Simulation summary

r2SCAN+rVV10 predicts that ZnHgSe2 (P21/m) has a volume per atom of 26 Å³ per atom.
LDA gives LaYGeN2O2 (P3m1) an effective mass of electrons of 0.52 m₀.
HSE06 predicts that trigonal Na2AgCoCl6 (P-3m1) has a calculated lowest direct bandgap of 2.565 eV.
HSE06 gives tetragonal Ba2MgZnN (P4/mmm) a D(E) averaged from about 0.2 eV below to about 0.2 eV above E_F of 0.569 states/eV per atom.
HSE06 predicts that orthorhombic MnAu5 (Cmmm) has a net spin moment of 0.8 μ_B/atom.
PET-OMat-S (machine-learned potential) predicts that tetragonal Ta2MnRu (P4/mmm) has a volume per atom of 15 Å³ per atom.
HSEsol gives tetragonal CSe2 (P4_2/mnm) a calculated lowest direct bandgap of 3.140 eV.
HSE06 predicts that monoclinic Ba2SbAsO6 (Cm) has a calculated lowest direct bandgap of 1.773 eV and a median optical transition energy E_med of 7.994 eV.
PBEsol gives delafossite PdCoO2 (R-3m) (+2.4% shear deformation between [1-100] and [0001]) a D(E) averaged from about 0.2 eV below to about 0.2 eV above E_F of 0.170 states/eV per atom, an average v_F of 5.032 10⁵ m/s, a strain energy of 1.107 meV per atom and a tangential stress of 1.458 GPa.
PBEsol gives SrMnPb (P4/nmm) (remark: not the ground state) a volume per atom of 28 Å³ per atom.
HSE06 predicts that tetragonal Fe2AgSe2 (I4/mmm) (in the Fe2TlSe2 lattice) has a maximum site-projected spin moment of 3.152 μB.
LDA predicts that tetragonal Cs2InCl5 (P4/mmm) (uniaxial strain ∥ [100]: +0.5%) (remark: doubtful: the pseudopotential, basis or grid may have caused an error) has an effective mass of electrons of 1.03 m₀.
r2SCAN gives tetragonal RhCo3Ag3Au (P-4m2) (in the RhCo3Ag3Cu lattice) (remark: doubtful: it relaxed to a cell whose proportions differ from the given one's by over 8%) a reflectance at 589 nm of 63.96 %, an index of refraction at 589 nm of 2.202, an absorption index k at 589 nm of 3.767, an index of refraction at 193 nm of 1.311 and an absorption index k at 193 nm of 1.449.
r2SCAN predicts that rhombohedral Sc4CoCu2Ga (R-3m) ((10-10) in-plane biaxial strain of +2.4%) has a lattice parameter c of 22.90 angstrom, a ρ_calc of 5.220 g/cm³, a mean distance to the closest neighbouring atom of 2.730 angstrom, a shortest Ga–neighbor distance in the first coordination shell of 2.840 angstrom, a distance from gallium to the furthest atom in its first coordination sphere of 3.286 angstrom and a strain perpendicular to the (10-10) plane of -1.932 %.
PET-MAD-S 1.6 (machine-learned potential) gives Ge6Si3C (R3m) a bulk modulus B of 84 GPa.
PBEsol predicts that tetragonal Ni3AlS4 (I-42m) has a volume per atom of 16 Å³ per atom.
HSE06 predicts that tetragonal CsK2RhO2 (I4/mmm) ((001) in-plane biaxial strain of +3%) has a unit cell dimension a of 5.549 angstrom, a lattice parameter c of 9.738 angstrom, a ρ_calc of 3.832 g/cm³, a mean distance to the closest neighbouring atom of 2.380 angstrom, a shortest Cs–neighbor distance in the first coordination shell of 2.993 angstrom and a distance from cesium to the furthest atom in its first coordination sphere of 2.993 angstrom.
r2SCAN predicts that Mo2Co5Ir (Amm2) has a net spin moment of 0.4 μ_B/atom.
rVV10 predicts that monoclinic C5H5NO3S (P2_1/c) (remark: without LO-TO splitting) has a highest Γ-point phonon frequency of 3166 cm^-1.
PBEsol predicts that BaScGeF (P4/nmm) has a single-crystal elastic constant C33 of 48.51 GPa, a single-crystal elastic constant C44 of 21.57 GPa, a VRH Poisson's ratio of 0.274, a longitudinal sound velocity v_l (polycrystalline) of 4.009 km/s, a transverse sound velocity v_t of the polycrystalline aggregate of 2.238 km/s and a Debye temperature from elastic wave velocities of 255.0 K.
HSE06 gives trigonal AgAuNiSn (P3m1) a bulk modulus B of 93 GPa.
HSE06 predicts that hexagonal URhSn (P-62m) has a D(E) averaged from about 0.2 eV below to about 0.2 eV above E_F of 0.248 states/eV per atom, a near-E_F spin polarization of 37.02 % and a maximum site-projected spin moment of 1.985 μB. Experiment gives URhSn (P-62m) an ordered moment of 2.1 μB (for U, by neutron scattering).
rev-vdW-DF2 gives orthorhombic ordered Sc0.75Al0.25N (Cmmm) (remark: doubtful: it includes the strain energy of another functional's geometry) an energy relative to the ordered P21/m structure of 16.42 meV per atom.
r2SCAN gives BeZn3Se4 (P-43m) (-3% uniaxial strain along [001]) a directional harmonic mean hole mass ⟨1/m_h*⟩⁻¹ of 0.377 m₀, a strain energy of 3.559 meV per atom and a σ (uniaxial, tension positive) of -1.724 GPa.
PBEsol+SOC predicts that rhombohedral Ca2Rh3Zn (R-3m) (uniaxial strain ∥ [0001]: +2%) has a D(E) averaged from about 0.2 eV below to about 0.2 eV above E_F of 0.885 states/eV per atom.
HSE06 gives rhombohedral CaTiCl6 (R-3m) a calculated E_gap of 3.5 eV.
HSE06 predicts that trigonal CsKSF6 (P312) (in the CsKSeF6 lattice) has a calculated E_gap of 5.3 eV.
r2SCAN gives monoclinic C6H6S6 (P2_1/c) (pressurized to 3 GPa) an effective mass of electrons of 1.35 m₀.
r2SCAN gives Sc2AgGa2 (P4/mbm) a single-crystal elastic constant C33 of 123.1 GPa, a single-crystal elastic constant C44 of 73.07 GPa, a VRH Poisson's ratio of 0.242, a longitudinal sound velocity v_l (polycrystalline) of 5.255 km/s, a transverse sound velocity v_t of the polycrystalline aggregate of 3.064 km/s and a Debye temperature from elastic wave velocities of 380.2 K.
HSE06 predicts that monoclinic PbSn2HgS4 (P2/m) has a D(E) averaged from about 0.2 eV below to about 0.2 eV above E_F of 0.076 states/eV per atom.
optB88-vdW predicts that orthorhombic ordered Zn0.6Hg0.4S0.8Te0.2 (Imm2) ((001) in-plane biaxial strain of -0.8%) has a D(E) averaged from about 0.2 eV below to about 0.2 eV above E_F of 0.032 states/eV per atom.
optB88-vdW predicts that lakargiite (CaZrO3) has a calculated lowest direct bandgap of 4.100 eV.